First-principles data

r2SCAN meta-GGA predicts that MgZn2-type ZrRu$_{2}$ has a mean formation energy of a set of vacancies of 2.14 eV. r2SCAN meta-GGA gives a (331) slab of ordered Cd$_{0.125}$Zn$_{0.875}$S (space group F$\bar{4}$3m, No. 216) (remark: may be polar) an E$_{surf}$ of 0.74 J m⁻². r2SCAN meta-GGA gives MgPt$_{2}$Ga$_{2}$ (space group Pmmn, No. 59) a volume per atom of 16.7 Å³/atom. HSE06 hybrid DFT gives GeSb$_{2}$Se$_{4}$ (space group R$\bar{3}$m, No. 166) a computed energy gap of 0.19 eV. In the lab, LaCrO3 (Pnma) shows a volume of 11.71 Å³/atom (diffraction). r2SCAN meta-GGA predicts that orthorhombic perovskite lanthanum chromite has a volume per atom of 11.7 Å³/atom. In the lab, Zn2TiO4 (cubic inverse spinel, Fd-3m) shows an optical gap of 3.56 eV (direct Tauc plot, phase assigned within multiphase powder, diffuse reflectance Tauc plot). HSE06 hybrid DFT gives ordered inverse spinel Zn$_{2}$TiO$_{4}$ a computed E$_{g}$^dir of 4.18 eV. Experiment gives LiNbO3 (R3c) a bulk modulus of 112 GPa. r2SCAN meta-GGA predicts that paraelectric LiNbO3 (space group R-3c) has a bulk modulus of 159 GPa. PET-MAD corrected by r²SCAN, by heating in classical dynamics gives Sr2LaSbO6 (space group P21/c) (temperature: 1600) a temperature of the first symmetry change of the time-averaged structure in molecular dynamics with a DFT-corrected potential of 1050 K. r2SCAN meta-GGA predicts that Nb$_{2}$W$_{3}$ (space group I4/mmm, No. 139) has a ΔE$_{f}$ of -0.05 eV/atom. r2SCAN meta-GGA gives Ti$_{35}$V (space group P$\bar{6}$m2, No. 187) a ΔE$_{f}$ of 0.03 eV/atom. r2SCAN meta-GGA predicts that ZrHg (space group P4/mmm, No. 123) has a calculated density of 11.35 g/cm³, an energy above the convex hull of competing phases of -50 meV atom⁻¹ and an electronic density of states at the Fermi level N(E$_{F}$) of 0.55 per eV per atom. r²SCAN+rVV10 gives PbOsO$_{3}$ (space group Fd$\bar{3}$m, No. 227) a maximum local moment m$_{max}$ of 0.79 μB, a magnetic polarization J of 0.00 T, a magnitude of the spin polarisation of the Fermi-level density of states of 0.00 % and an energy gain of the FM state over the most stable alternative spin configuration of -87 meV per magnetic atom. r2SCAN meta-GGA predicts that Ba$_{2}$Mg$_{5}$Pb$_{3}$ (space group P$\bar{4}$m2, No. 115) has a volume per atom of 30.4 Å³/atom. r2SCAN meta-GGA gives NpPt$_{2}$Zn$_{4}$ (space group P4$_{2}$/mnm, No. 136) a bulk modulus of 119 GPa. GGA-PBEsol gives Cs16Ag7Nd8SnBr48 (space group Fm-3m) (remark: 4f moments left out) a net magnetization of 0.00 μB/atom. G₀W₀@r²SCAN predicts that LaFe$_{2}$Si$_{2}$ (space group I4/mmm, No. 139) (start: r²SCAN) has a Fermi-level renormalisation factor Z from single-shot GW on r²SCAN of 0.61, a band narrowing at E$_{F}$ from r2SCAN to G0W0 of 17 % and an occupied bandwidth from G₀W₀ on top of r²SCAN of 5.60 eV. r²SCAN+U predicts that Hf2GeO6 (space group C2/m) has a ΔE$_{f}$ of -3.10 eV/atom. r2SCAN meta-GGA gives Nb$_{5}$In$_{2}$ (space group I4/mmm, No. 139) a volume per atom of 19.4 Å³/atom. r²SCAN+rVV10 gives Sr$_{2}$NbO$_{4}$ (space group I4/mmm, No. 139) a bulk modulus of 145 GPa. r2SCAN meta-GGA predicts that PbAu3O6 (space group R-3) has an elastic shear modulus of 32 GPa and a Young's modulus of 84 GPa. r²SCAN, from the Fermi surface predicts that Er$_{2}$OsAl$_{3}$ (space group P6$_{3}$/mmc, No. 194) has a mean plasma energy ħω_p of 2.57 eV. r2SCAN meta-GGA gives a (100) slab of MnSiB (space group P2$_{1}$/m, No. 11) an E$_{surf}$ of 2.01 J m⁻². r2SCAN meta-GGA gives RuTa$_{3}$S$_{8}$ (space group Imm2, No. 44) a calculated density of 6.25 g/cm³, an energy above the convex hull of competing phases of 43 meV atom⁻¹, a cohesive energy (E$_{coh}$) of 5.52 eV/atom and an electronic density of states at the Fermi level N(E$_{F}$) of 0.28 per eV per atom. an optimally tuned hybrid (PBE-based) gives Ag2O3 (space group Fdd2) a tuned short-range Hartree–Fock exchange fraction of 10.8 % and a ⟨r²⟩ − ⟨r⟩² of the Wannier function used for tuning of 1.00 Å².